## Ag2CuAlS4 in I-4
r²SCAN results
volume: 20.6 Å3/atom

## Br3Cl in P-1
r2SCAN+rVV10 results
volume: 31.9 Å3/atom

## KBe2P3O10 in C2/c
r²SCAN results
volume: 12.8 Å3/atom

## MnWMoO6 in Pc
r2SCAN+U results
volume: 11.6 Å3/atom

## FePd4Ag2 in R-3m
r²SCAN results
volume: 15.2 Å3/atom

## LaSc2Pd3 in P4/mmm
r²SCAN results
volume: 19.9 Å3/atom

## C10H12IN3 in P-1
r2SCAN+rVV10 results
volume: 10.6 Å3/atom

## NiZn2Al in P63/mmc
r²SCAN results
volume: 13.6 Å3/atom

## TlMnGe2Cl8 in P-1
r2SCAN+U+rVV10 results
volume: 27.1 Å3/atom

## SrYCuTe3 in Cmcm
r2SCAN+rVV10 results
volume: 29.4 Å3/atom

## C11H9Cl2NO2 in P-1
r2SCAN+rVV10 results
volume: 10.7 Å3/atom

## SrSn4 in Imma
r²SCAN results
volume: 29.0 Å3/atom
observed: SrSn4 (Cmcm): volume 28.32 Å³/atom (293 K, diffraction)

## Fr2KErCl6 in Fm-3m
r2SCAN+rVV10 results
volume: 33.8 Å3/atom

## LiTlUTe3 in Cmcm
r2SCAN+rVV10 results
volume: 32.0 Å3/atom

## Li2PtPoO6 in Pnn2
r²SCAN results
volume: 11.2 Å3/atom

## Na2UO2Se2 in C2/m
r²SCAN results
volume: 20.9 Å3/atom

## Ca4Mg3Ga in P4/mmm
r²SCAN results
volume: 29.3 Å3/atom

## Y3Rh3InSn2 in Amm2
r²SCAN results
volume: 21.0 Å3/atom

## BaCu4Se4 in I4/m
r²SCAN results
volume: 21.7 Å3/atom

## diaspore (aluminium oxide hydroxide)
r²SCAN results
volume: 7.4 Å3/atom
observed: volume 7.37 Å³/atom (diffraction)

## MgIn15Sn4 in P4/mmm
r²SCAN results
volume: 26.2 Å3/atom

## LiTlRu2O8 in R-3
r²SCAN results
volume: 14.8 Å3/atom

## Ag6Ga2Sn in C2/c
r²SCAN results
volume: 18.4 Å3/atom

## Th7Os3 in P63mc
r²SCAN results
volume: 27.6 Å3/atom